compound  space group  system  functional  remark  result  experiment
TaPd5Al4(110) surface  P4/mmm, tetragonal  film 6.3 angstroms in thickness  DFT-HSE06  -  calculated band gap 0.00 eV  -
Nb2WCo8Al  R3m, rhombohedral  molybdenum dopant on a tungsten site (Mo_W), substituted fraction x = 1/4  DFT-r2SCAN  doubtful  net spin moment of the cell 52.96 μB  -
MoB-type WB  -  -  DFT-PBEsol  -  volume 10.3 Å³/atom  volume = 10.27 Å³/atom (diffraction)
PdHg(001) surface  P213, cubic  film 7.8 angstroms in thickness  HSEsol+SOC  -  calculated band gap 0.00 eV  -
Hf3Pd3BiSb2  P-62m, hexagonal  -  N12  -  volume 19.4 Å³/atom  -
Cd4HgTe5  Cm  (010) surface, 6.9 Å film  DFT-HSE06  -  electron affinity 3.61 eV  -
Hf2RuSi2  C2/m, monoclinic  -  PET-OMAD-S (machine-learned potential)  -  lowest optical phonon at the zone centre (negative if imaginary) 90.68 cm⁻¹  -
Cd4Zn2STe5  P1, triclinic  gallium dopant on a zinc site (Ga_Zn) (site 1 of 2), substituted fraction x = 1/6  DFT-HSE06  -  substitution energy 1.31 eV  -
KBiSTe  R3m  (11-20) surface, 6.4 Å film  DFT-PBEsol  -  ionization energy 4.33 eV  -
RuPt4Pd3(100) surface  I4/mmm, tetragonal  film 7.7 angstroms in thickness  DFT-PBEsol  -  work function 5.40 eV  -
alpha-cristobalite GeO2  P41212, tetragonal  neutral germanium vacancy (V_Ge), 24-site supercell  DFT-r2SCAN  -  net spin moment of the cell 4 μB  -
NbNi9Si2  P4/mmm, tetragonal  antimony dopant on a silicon site (Sb_Si), substituted fraction x = 1/8  optB86b-vdW  -  density of states within about 0.4 eV of the Fermi level 0.564 states/eV per atom  -
Hf2Zr4Nb2CN7  Cm, monoclinic  far configuration  HISS  doubtful: it includes the strain energy of another functional's geometry  interaction energy of the pair (negative for attraction) -0.050 eV  -
Nb3B2  P4/mbm, tetragonal  scandium dopant on a niobium site (Sc_Nb) (6-fold site), substituted fraction x = 1/18  r2SCAN+SOC  -  density of states within about 0.4 eV of the Fermi level 0.352 states/eV per atom  -
WZnAl2(100) surface  I-4m2, tetragonal  film 9.2 angstroms in thickness  HSEsol  -  calculated band gap 0.00 eV  -
Hf2Ga2Al  Fdd2, orthorhombic  neutral gallium antisite on the aluminum site (Ga_Al), 30-site supercell  DFT-PBEsol  -  density of states within about 0.4 eV of the Fermi level 0.490 states/eV per atom  -